PET-OMat-S (machine-learned potential) run on potassium gallium selenide KGaSe2 (I-42d) finished: formation energy = -0.9 eV per atom
DFT (PBE) run on yttrium nickel boride YNi12B6 (R-3m) finished: volume = 10 Å³ per atom
DFT (PBEsol) run on strontium scandium niobium oxide Sr2ScNbO6 (P4/mmm) finished: formation energy = -3.2 eV per atom
r2SCAN meta-GGA run on TaSe2, sheet finished: density of states within about 0.2 eV of the Fermi level = 0.782 states/eV per atom
DFT (PBE) run on lead titanium oxide PbTiO3 (Amm2) finished: formation energy = -2.3 eV per atom; vs observed: PbTiO3 (P4mm): formation enthalpy = -1194 kJ/mol, or -2.476 eV/atom (298 K, Kubaschewski's thermochemical tables)
PBEsol+D3 run on magnesium cadmium selenide MgCdSe2 (P3m1) finished: calculated smallest direct gap = 1.168 eV
r²SCAN0 run on aluminum nitride AlN (P63/mmc), initial structure: NiAs type finished: calculated smallest direct gap = 7.828 eV; vs observed: AlN (F-43m): smallest direct gap = 5.93 eV (film, spectroscopic ellipsometry)
PBE+D3(BJ) run on tungsten molybdenum sulfide W3MoS8 (Imm2), -1% [100] uniaxial strain finished: calculated smallest direct gap = 1.486 eV; vs observed: Mo0.25W0.75S2 (alloy, P63/mmc): optical gap = 1.9 eV (1 layer, reflectance contrast at room temperature)